{"formula": "Al2CTe", "sg": "R3m", "xc": "PBEsol", "elastic stiffness c44 [GPa]": 20.52}
{"formula": "orthorhombic InAgClBr", "sg": "Amm2", "case": "-1% strain applied along the [100] axis", "xc": "HSE06@PBE", "theoretical lowest direct bandgap [eV]": 2.698}
{"formula": "HgSbSeS2", "case": "2D form, +3.2% in-plane biaxial strain", "xc": "PBEsol", "remark": "doubtful", "distance from S to its farthest first-shell neighbor [Å]": 2.782}
{"formula": "SnSSe", "case": "2D form, +1% in-plane biaxial strain", "xc": "RPBE+D3+SOC", "remark": "doubtful", "valence band maximum below the vacuum level [eV]": 6.19}
{"formula": "tetragonal Zr2SrBaO6", "sg": "P4/mmm", "case": "at 4.5 gigapascals", "xc": "optB88-vdW", "remark": "doubtful", "hole effective mass (harmonic mean over directions) [mₑ]": 1.271}
{"formula": "rhombohedral Ag3AsSe3", "sg": "R3c", "case": "at 6 gigapascals", "xc": "PBEsol", "volume [Å3/atom]": 19.5, "observed": "Ag3AsSe3 (R3c) at ambient pressure: volume = 23.06 Å³/atom (diffraction)"}
{"formula": "tetragonal Hf2CN", "sg": "P4/mmm", "xc": "PBE", "theoretical VBM–CBM gap [eV]": 0.00}
{"formula": "GeSe", "case": "2D form", "xc": "LDA", "softest optical mode frequency at q = 0 (negative if unstable) [1/cm]": 70.77}
{"formula": "cubic SiC", "sg": "Fm-3m", "case": "in the unit cell of GeC", "xc": "r2SCAN", "theoretical VBM–CBM gap [eV]": 0.00, "observed": "unstrained SiC (6H): band gap = 3.0 eV (indirect, approximate)"}
{"formula": "monoclinic Mo5W3", "sg": "C2", "case": "-2.4% isotropic strain within the (001) plane", "xc": "PBEsol", "DOS within ~0.2 eV of EF [states/eV per atom]": 0.555, "direction-averaged in-plane stress σip (positive for tension) [GPa]": -13.01}
{"formula": "HSnPO3", "case": "2D form, +0.75% in-plane uniaxial strain perpendicular to the shortest lattice vector", "xc": "HSE06@PBE", "theoretical VBM–CBM gap [eV]": 5.25}
{"formula": "hexagonal WS2", "sg": "P6_3/mmc", "case": "at 2 gigapascals", "xc": "PBE+D3(BJ)", "cell parameter a [Å]": 3.137, "cell length c [Å]": 11.87, "ρ [g/cm³]": 8.143, "average nearest-neighbor distance ⟨dNN⟩ [Å]": 2.401, "minimum first-shell coordination distance d_min of W [Å]": 2.401, "distance from W to its farthest first-shell neighbor [Å]": 2.401, "observed": "WS2 (C7, P63/mmc) at ambient pressure: density = 7.5 g/cm³; WS2 (tungstenite, P63/mmc) at ambient pressure: a = 3.154, c = 12.362 Å"}
{"formula": "tetragonal ZrHfGe2O8", "sg": "I-4", "xc": "PBE", "softest optical mode frequency at q = 0 (negative if unstable) [1/cm]": 144.8, "ε∞ (isotropic average)": 4.817}
{"formula": "tetragonal NiIrSr2O6", "sg": "I4/m", "case": "at 12 gigapascals", "xc": "PBE", "largest single-site spin moment (m_max) [μB]": 1.633}
{"formula": "tetragonal Mn4NdSmGe4", "sg": "P4/mmm", "xc": "PBE", "E_form [eV per atom]": -0.47}
{"formula": "rhombohedral Ti4WC5", "sg": "R-3m", "xc": "PBE", "DOS within ~0.2 eV of EF [states/eV per atom]": 0.245}